First-principles data

Cr3Si-type Ti3Pt by GGA-PBEsol => near-Fermi-level density of states (DOS, window half-width ≈ 0.4 eV) 1.206 states/eV per atom, Voigt–Reuss–Hill shear modulus 64.50 GPa, E_Hill 172.1 GPa, single-crystal elastic constant C11 275.2 GPa, single-crystal elastic constant C12 121.0 GPa, single-crystal elastic constant C44 57.24 GPa
Sr2LaFe3O9 in P-3m1 by PBEsol+DMFT => long-time d-shell moment in the paramagnet (maximum over sites) 3.990 μ_B, instantaneous d-shell moment (maximum over sites) 4.115 μ_B
TaS2 in Cmcm by r2SCAN+D3(BJ) => atomic volume 19.2 Å3/atom; vs expt.: TaS2 (Fmm2): volume 35.06 Å³/atom (diffraction)
TiTa5Al2C4 in P-3m1, neutral Ta_Al, 48-atom cell by r²SCAN (remark: doubtful: the cell, or its vacuum, may be too small for this result) => mean outward relaxation of the nearest neighbours around the defect 0.022 angstrom
Sr4Mg3Zn2 in C2/m, (110) slab, 8.5 Å film by r2SCAN+rVV10 => near-Fermi-level density of states (DOS, window half-width ≈ 0.2 eV) 0.907 states/eV per atom
Sn5SSe4 in I4/mmm, (110) slab, 11.8 Å film by r2SCAN+rVV10 => E_vac − E_CBM 3.51 eV
La3B2N4 in Immm, (100) surface, 7.2 Å film by r²SCAN => surface formation energy 1.39 J/m^2
Ga6N3PAs2 in P31m by PET-OMAD-S (machine-learned potential) => atomic volume 16.2 Å3/atom
Fe2PtPdNi2 in P4/mmm by r2SCAN+rVV10 (remark: doubtful: it includes the strain energy of another functional's geometry) => E_form -0.09 eV per atom
La3Pd2CuAl3 in P-62m, (10-10) surface, 12.5 Å film by GGA-PBEsol => surface formation energy 1.24 J/m^2
ZnSnPSb in Cc, Se substituting for P, 1 in 8 by r2SCAN+D3(BJ)-ATM => calculated maximum bandgap in the neighbourhood of the Fermi energy 0.382 eV, calculated occupied-unoccupied gap 0.000 eV
YVO3 in Pnma by PBEsol+DMFT => long-time d-shell moment in the paramagnet (maximum over sites) 1.899 μ_B, instantaneous d-shell moment (maximum over sites) 2.127 μ_B